| Compound | Symmetry | Theory | Remark | Bulk modulus K [GPa] | experiment |
|---|---|---|---|---|---|
| InMnVBr6 | P312 | DFT-PBEsol | - | 18 | - |
| Ba4MgTe5 | R-3m | DFT-PBEsol | - | 35 | - |
| Fe2O5 | C2/m | DFT-r2SCAN | not the ground state; doubtful | 115 | - |
| BaBeSi | Pnma | PET-OMAD-S (machine-learned potential) | - | 40 | - |
| WRuCo2 | P4/mmm | DFT-r2SCAN | - | 312 | - |
| Ca2NF | R-3m | DFT-PBEsol | - | 73 | - |
| La3YC8 | Immm | MACE-MPA-0 (machine-learned potential) | - | 105 | - |
| VTaCB | P-6m2 | DFT-PBEsol | - | 218 | - |
| LiNbOsPb | F-43m | DFT-PBEsol | - | 167 | - |
| La3GaO | P4/mmm | MACE-MPA-0 (machine-learned potential) | doubtful: it relaxed to a cell whose proportions differ from the given one's by over 8% | 59 | - |
| ScWN3 | P21/m | PET-OMAD-S (machine-learned potential) | - | 134 | - |
| SrAlSn | P-6m2 | PET-OMat-S (machine-learned potential) | - | 42 | - |
| AgAlTe2 | P-4m2 | PET-OMAD-S (machine-learned potential) | - | 48 | - |
| B4P2AsSb | Pmm2 | GFN1-xTB (tight binding) | - | 147 | - |
| VAu5 | P4/mmm | MACE-MPA-0 (machine-learned potential) | not the ground state | 132 | - |
| Sc2Se3 | R-3m | rev-vdW-DF2 | - | 35 | - |
| SrCaAu2P2 | P-3m1 | PET-OMAD-S (machine-learned potential) | - | 70 | - |
| Au2In2SnSb | P-4m2 | MACE-MPA-0 (machine-learned potential) | - | 60 | - |
| Mg4SnGe | P4/mmm | DFT-PBEsol | - | 48 | - |
| CsK3BeBi2 | R3m | DFT-PBEsol | - | 12 | - |
| Nb5Pt3 | Cmmm | PET-MAD-S 1.6 (machine-learned potential) | doubtful: it relaxed to a cell whose proportions differ from the given one's by over 8% | 187 | - |
| Ti2YS | R3m | DFT-PBEsol | - | 79 | - |
| face-centered cubic Ir | - | PET-OMAD-S (machine-learned potential) | - | 386 | bulk modulus 383 GPa (fcc, powder, 300 K, diamond-anvil cell x-ray diffraction) |
| Pt5Ag3 | Cmmm | DFT-HSE06 | - | 188 | - |
| Ga4PAsSb2 | Pmm2 | SevenNet-l3i5 (machine-learned potential) | - | 52 | - |
| Ga2AlPAs2 | I-4m2 | DFT-PBEsol | - | 75 | - |
| SrMgO2 | P3121 | SevenNet-0 (machine-learned potential) | - | 83 | - |
| CoSnSi | F-43m | PET-OMAD-S (machine-learned potential) | - | 138 | - |
| LiPtGa2 | Fm-3m | DFT-PBEsol | - | 119 | - |
| BaGa3In | I4mm | PET-OMAD-S (machine-learned potential) | - | 46 | - |
| Si6SnC2Ge3 | Fmm2 | HSE12s | - | 102 | - |
| SrHgSi | P63/mmc | DFT-HSE06 | - | 50 | - |